Calculated properties

Calculations on orthorhombic C1 N3 Nb4 (space group Pmn2_1) with DFT-r2SCAN (remark: doubtful: it includes the strain energy of another functional's geometry) yield a total-energy difference E − E(ordered Pmm2) of 0.207 meV atom⁻¹.

With DFT (LDA), we obtain for monoclinic Ge5 P8 Si1 (space group Pm) a mean atomic volume of 22 Å³ per atom.

With revTPSS, we obtain for L12 Ni3Mn (space group Pm-3m) a mean atomic volume of 11 Å³ per atom. When Ni3Mn (Pm-3m) is measured, the volume is 11.60 Å³/atom (diffraction).

Calculations on hexagonal B1 In1 N1 P1 (space group P-6m2) with DFT (LDA) yield a conduction-band effective mass of 0.21 m_e.

Calculations on rhombohedral Ba1 Fe2 La1 O6 (space group R32) with DFT-PBE yield an average DOS within approximately ±0.2 eV of the Fermi level of 0.324 states/eV per atom, a spin polarisation of the electronic states near the Fermi level of -39.91 % and a highest spin magnetic moment among all atomic sites of 2.869 μB.

Calculations on rhombohedral B6 Fe3 Nd4 (space group R-3m) with DFT-PBE yield a mean atomic volume of 15 Å³ per atom.

With DFT (LDA), we obtain for Mo5B2Si (space group I4/mcm) (at 10 GPa) an average DOS within approximately ±0.4 eV of the Fermi level of 0.607 states/eV per atom.

Calculations on wurtzite SiC (B4-type starting model) with WC yield a formation energy from the elements of -0.3 eV per atom. Experimentally, SiC (β, cubic, F-43m) has a formation enthalpy of -65 kJ/mol (298 K).